| Crystal | Space group | Case | Functional | Remark | Result | experiment |
|---|---|---|---|---|---|---|
| PtTe | P42/mmc | - | HISS | doubtful | theoretical minimum direct band gap 1.838 eV | - |
| ordered GaP<sub>0.5</sub>As<sub>0.5</sub> | - | thin film exposing the (010) face, ~14 Å slab cut parallel to {11-20} of the hexagonal parent structure, with N occupying the outermost As sites | HISS | - | theoretical minimum direct band gap 1.193 eV | - |
| ordered GaP<sub>0.2</sub>As<sub>0.4</sub>Sb<sub>0.4</sub> | Cm | - | HISS | - | theoretical minimum direct band gap 1.275 eV | - |
| SrCrO4 | I41/a | (001) surface, 6.1 Å film | MS1 | - | theoretical minimum direct band gap 3.068 eV | - |
| LuVO4 | P2/c | - | HSE | - | theoretical minimum direct band gap 3.534 eV | LuVO4 (I41/amd): band gap 3.79 eV (normal-incidence reflectance maximum) |
| PtZr<sub>2</sub>Ge<sub>2</sub> | P4/mbm | (100) facet, 6.5 Å thick film | HSE | - | theoretical minimum direct band gap 0.557 eV | - |
| ordered PbSe<sub>0.5</sub>Te<sub>0.5</sub> | Pmn2<sub>1</sub> | (010) facet, 12.6 Å thick film | HSE | doubtful: the cells may differ in a second way, such as a distortion that only some of them made, so their differences needn't come from the stated change | theoretical minimum direct band gap 1.149 eV | bulk PbSe0.5Te0.5 (alloy, Fm-3m): band gap 0.3 eV (300 K, optical gap) |
| Cu<sub>2</sub>BaSe<sub>2</sub> | P-3m1 | (11-20) facet, 8.3 Å thick film | HSE | - | theoretical minimum direct band gap 1.880 eV | Cu2BaSe2 (Pnma): optical gap 1.8 eV (roughly, at room temperature, by optical transmission and diffuse reflectance, on a polycrystal) |
| CaS2O6 | R3 | sheet, 1 layer | DFT-LDA | - | theoretical minimum direct band gap 6.124 eV | - |
| CuTlS | P4/nmm | 2D sheet, layer number N = 1 | HSEsol | - | theoretical minimum direct band gap 1.623 eV | - |
| ordered In<sub>0.5</sub>Al<sub>0.5</sub>Se | C2/c | - | HSE | - | theoretical minimum direct band gap 1.512 eV | - |
| ordered Mg<sub>0.5</sub>Cd<sub>0.5</sub>S | Pmc2<sub>1</sub> | (010) facet, 7.0 Å thick film | HSE | - | theoretical minimum direct band gap 3.459 eV | - |
| Cs<sub>5</sub>H<sub>4</sub>Br | C2/m | (100) facet, 13.2 Å thick film | HSE | - | theoretical minimum direct band gap 3.123 eV | - |
| CoCl<sub>3</sub> | R-3 | 2D sheet, N = 3 layers | HSE | - | theoretical minimum direct band gap 3.429 eV | - |
| Zr<sub>2</sub>N<sub>2</sub>Se | P6<sub>3</sub>/mmc | (10-11) facet, 9.2 Å thick film | HISS | - | theoretical minimum direct band gap 2.181 eV | - |
| RuSrSb<sub>2</sub> | P4/nmm | (100) facet, 4.4 Å thick film | GGA-PBEsol | doubtful: the gap is so narrow that the bands may be crossed or inverted | theoretical minimum direct band gap 0.324 eV | - |
| AlAgS<sub>2</sub> | Pna2<sub>1</sub> | (100) facet, 6.6 Å thick film | DFT-LDA | - | theoretical minimum direct band gap 2.009 eV | bulk AlAgS2 (I-42d): band gap 3.13 eV (single crystal, room-temperature gap) |
| Al<sub>3</sub>RhS<sub>6</sub> | R-3 | - | HSE | - | theoretical minimum direct band gap 2.221 eV; directionally averaged hole effective mass (harmonic mean) 0.639 m₀ | - |
| TaSe<sub>2</sub>H | R3m | - | HSE06+D3 | - | theoretical minimum direct band gap 2.765 eV | - |
| LaNa<sub>3</sub>Cl<sub>6</sub> | R-3 | - | HSE | - | theoretical minimum direct band gap 6.781 eV | - |
| Ba<sub>2</sub>Si<sub>3</sub>O<sub>8</sub> | P2<sub>1</sub>/c | (001) facet, 13.9 Å thick film | PBEsol+D3(BJ) | - | theoretical minimum direct band gap 1.433 eV | - |
| GaAl4P4As | Cm | (010) surface, 7.8 Å film | HSEsol | - | theoretical minimum direct band gap 2.188 eV | - |
| Sn<sub>2</sub>S<sub>3</sub> | P2<sub>1</sub>/m | 2D sheet, layer number N = 1 | rVV10 | - | theoretical minimum direct band gap 1.220 eV | - |
| ordered MgSe<sub>0.5</sub>Te<sub>0.5</sub> | I-42d | (110) facet, 4.4 Å thick film | HSE | - | theoretical minimum direct band gap 3.898 eV | - |